DFT (r2SCAN) predicts that Ag2 C1 Mg2 O1 (#160) has a density of states N(E) averaged over approximately E_F ± 0.2 eV of 0.209 states/eV per atom. DFT-LDA gives Ge1 O5 W1 (#51) (+1.5% [100] uniaxial strain, lateral dimensions fixed) a calculated band gap E_g of 0.00 eV. DFT (PBEsol) gives β-tin silicon ((001) in-plane biaxial strain of -1%) (remark: doubtful) a strain energy per atom of 2.698 meV per atom. PET-MAD-S 1.6 (machine-learned potential) predicts that Au1 Ga1 Se2 (#12) (remark: doubtful: it relaxed to a cell whose proportions differ from the given one's by over 8%; without LO-TO splitting) has a highest-frequency Γ mode without LO–TO splitting of 206 1/cm. vdW-DF-cx predicts that ordered GaTe0.25Se0.75 (#156) (+2.4% [11-20] uniaxial strain) has a calculated band gap E_g of 0.29 eV. AM05 predicts that SrHF (strontium hydride fluoride) (#216) ((001) in-plane biaxial strain of +1.5%) has a calculated band gap E_g of 4.49 eV. DFT (PBEsol) predicts that Ag3 Au3 Sn2 (#187) (fixed Au3Cu3Sn2 cell) has a mean nearest-neighbor separation of 2.741 Å and an average distance from the Ag site to its 12 nearest neighbors of 2.871 Å. PET-OMat-S (machine-learned potential) gives Ge2 Hg3 K2 Te8 (#5) (remark: without LO-TO splitting) a highest-frequency Γ mode without LO–TO splitting of 224 1/cm. HSE06@PBE gives ordered Mo0.5W0.5O3 (#99) a calculated band gap E_g of 1.81 eV. PBE0@PBE predicts that SnS2 (tin(IV) sulfide) (#227) has a calculated direct band gap of 2.835 eV. Experiment gives SnS2 (P-3m1) a smallest direct gap of 2.88 eV (optical measurement). DFT-LDA gives Au4 O3 S3 (#5) ((001) in-plane biaxial strain of +3%) a longest Au–neighbour distance in the first coordination sphere of 2.362 Å and a (001) out-of-plane strain of -2.443 %. MACE-MPA-0 (machine-learned potential) gives ordered PdGe0.5Si0.5 (#26) a shear modulus (VRH average) of 49.78 GPa and a polycrystalline Young's modulus (Hill) of 131.6 GPa.